First-principles data

DFT (PBEsol) gives aluminium nitride (AlN) (ε_[0001] = +1%, uniaxial) a V/N of 11 Å^3/atom. When unstrained AlN (P63mc) is measured, the volume is 10.43 Å³/atom (diffraction).
OFR2 gives indium tin antimonide (InSnSb) (space group P3m1, No. 156) (ε_[0001] = +0.75%, uniaxial) a V/N of 28 Å^3/atom.
HSE06 hybrid DFT predicts that niobium tungsten silicide (Nb2WSi6) (space group C222, No. 21) has a V/N of 14 Å^3/atom.
HSE06 hybrid DFT gives Ga5N2As3 (space group R3m) (at 6 GPa) a V/N of 17 Å^3/atom.
DFT (PBEsol) gives Er2BiTe (space group R-3m) a V/N of 30 Å^3/atom.
HSE06 hybrid DFT predicts that scandium rhodium boride (ScRh3B2) (space group P6/mmm, No. 191) has a V/N of 12 Å^3/atom.
DFT (PBEsol) predicts that antifluorite Mg2Sn (space group Fm-3m) has a V/N of 26 Å^3/atom. When it is measured, the volume is 25.80 Å³/atom (diffraction).
r2SCAN meta-GGA predicts that CsTiO6Cl (space group P312) (+2.4% biaxial strain in the (0001) plane) has a V/N of 16 Å^3/atom.
Tersoff (force field) gives GeSi2 (space group P-3m1, No. 164) (-1.5% isotropic strain within the (0001) plane) a V/N of 20 Å^3/atom.
vdW-DF2 predicts that Sr3Sb2O8 (space group R-3m, No. 166) has a V/N of 17 Å^3/atom.
r2SCAN meta-GGA gives magnesium bismuth iodide (Mg3BiI3) (space group Pm, No. 6) a V/N of 41 Å^3/atom.
CHGNet 0.3.0+D3(BJ) (machine-learned potential) gives zinc telluride (ZnTe) a V/N of 28 Å^3/atom. As measured, it has a volume of 28.22 Å³/atom (diffraction).
HISS predicts that YbNi4Cd (space group F-43m) has a V/N of 14 Å^3/atom.
HSE06 hybrid DFT gives V2Pt3Pd intermetallic (space group Pmm2, No. 25) a V/N of 14 Å^3/atom.
PET-OMat-S (machine-learned potential) predicts that caesium hexachloroantimonate (CsSbCl6) (space group R-3, No. 148) has a V/N of 35 Å^3/atom.
vdW-DF2 gives AgTlS (space group P4/nmm) a V/N of 27 Å^3/atom.
HSE06 hybrid DFT predicts that Ag2ZnSiTe4 (space group I-42m, No. 121) has a V/N of 30 Å^3/atom.
DFT-LDA predicts that Cu3Al3SeS5 (space group P31m, No. 157) has a V/N of 18 Å^3/atom.
MS1 gives potassium magnesium gold selenide (KMgAuSe2) (space group P2/c, No. 13) a V/N of 28 Å^3/atom.
PET-MAD-S 1.6 (machine-learned potential) gives calcium thorium sulfide (Ca2ThS4) (space group Cmmm, No. 65) (ε_[001] = -3%, uniaxial) a V/N of 27 Å^3/atom.
DFT (PBEsol) predicts that vanadium boride (VB4) (space group C2/m, No. 12) (remark: doubtful: it relaxed to a cell whose proportions differ from the given one's by over 8%) has a V/N of 8 Å^3/atom.
HSE06+D3(BJ) gives HfH2SeS (space group C2/m) a V/N of 19 Å^3/atom.
TPSS predicts that barium hafnium tantalum oxide (Ba2HfTaO6) (space group Fm-3m, No. 225) has a V/N of 14 Å^3/atom.
HSE06 hybrid DFT gives PdB (space group Cmcm) a V/N of 10 Å^3/atom.